{"compound": "MgPb3S3Se", "space_group": "Cm", "method": "MACE-MPA-0 (machine-learned potential)", "mean atomic volume [Å^3/atom]": 26}
{"compound": "NiFeLa4O8", "space_group": "C2/m, No. 12", "method": "PET-OMat-S (machine-learned potential)", "remark": "doubtful: it relaxed to a cell whose proportions differ from the given one's by over 8%", "mean atomic volume [Å^3/atom]": 14}
{"compound": "Ca2NH", "space_group": "Fd-3m, No. 227", "method": "PBEsol", "mean atomic volume [Å^3/atom]": 16, "measured": "volume 16.28 Å³/atom (293 K, diffraction)"}
{"compound": "HgCd2Mg2SeTe4", "space_group": "Cm, No. 8", "method": "MACE-MPA-0+D3(BJ) (machine-learned potential)", "mean atomic volume [Å^3/atom]": 33}
{"compound": "Al3Nb", "space_group": "Pm-3m, No. 221", "method": "PBEsol", "mean atomic volume [Å^3/atom]": 16}
{"compound": "BiSbIn2O6", "space_group": "R3, No. 146", "method": "MACE-MPA-0 (machine-learned potential)", "mean atomic volume [Å^3/atom]": 15}
{"compound": "MgS", "space_group": "P63mc", "method": "r2SCAN", "mean atomic volume [Å^3/atom]": 23, "measured": "MgS (Fm-3m): volume 17.61 Å³/atom (diffraction)"}
{"compound": "Cr3Si", "space_group": "Pm-3n, No. 223", "method": "HISS", "mean atomic volume [Å^3/atom]": 11, "measured": "volume 11.81 Å³/atom (diffraction)"}
{"compound": "Ta4N3", "space_group": "Fmmm, No. 69", "method": "PBEsol", "mean atomic volume [Å^3/atom]": 12}
{"compound": "Mn2FePtNi2", "space_group": "P4mm", "method": "r2SCAN", "mean atomic volume [Å^3/atom]": 13}
{"compound": "SnIr2U2", "space_group": "P4/mbm, No. 127", "method": "PET-OMat-S (machine-learned potential)", "mean atomic volume [Å^3/atom]": 21}
{"compound": "Nb2Ta2Ti2C3", "space_group": "C2/m, No. 12", "method": "PET-MAD-S 1.6 (machine-learned potential)", "remark": "doubtful: it relaxed to a cell whose proportions differ from the given one's by over 8%", "mean atomic volume [Å^3/atom]": 14}
{"compound": "Zr8Si", "space_group": "I4/mmm, No. 139", "method": "r2SCAN", "mean atomic volume [Å^3/atom]": 22}
{"compound": "HfZrTi4N6", "space_group": "Cm", "method": "r2SCAN", "mean atomic volume [Å^3/atom]": 10}
{"compound": "Hf3BSe3", "space_group": "P2_1/m, No. 11", "method": "SevenNet-l3i5 (machine-learned potential)", "mean atomic volume [Å^3/atom]": 20}
{"compound": "BiIrSe", "space_group": "P2_13, No. 198", "method": "PBEsol", "mean atomic volume [Å^3/atom]": 21}
{"compound": "Ru2CsAsP", "space_group": "Cmcm, No. 63", "method": "r2SCAN", "mean atomic volume [Å^3/atom]": 24}
{"compound": "InGa2P3", "space_group": "C2", "method": "MACE-MPA-0 (machine-learned potential)", "mean atomic volume [Å^3/atom]": 23}
{"compound": "TaNb3O8", "space_group": "Immm", "method": "PBEsol", "mean atomic volume [Å^3/atom]": 12}
{"compound": "AgPd8", "space_group": "I4/mmm, No. 139", "method": "PET-OMAD-S (machine-learned potential)", "mean atomic volume [Å^3/atom]": 15}
{"compound": "OsO2Cl2", "space_group": "I4/mmm, No. 139", "method": "r²SCAN+D3(BJ)-ATM", "mean atomic volume [Å^3/atom]": 19}
{"compound": "ZnMgCdO3", "space_group": "Cmc2_1, No. 36", "method": "MACE-MPA-0 (machine-learned potential)", "mean atomic volume [Å^3/atom]": 14}
{"compound": "Pd8Rh", "space_group": "I4/mmm, No. 139", "method": "PBEsol", "mean atomic volume [Å^3/atom]": 14}
{"compound": "V4Pd4AgAu3", "space_group": "C2", "method": "PET-OMat-S (machine-learned potential)", "mean atomic volume [Å^3/atom]": 15}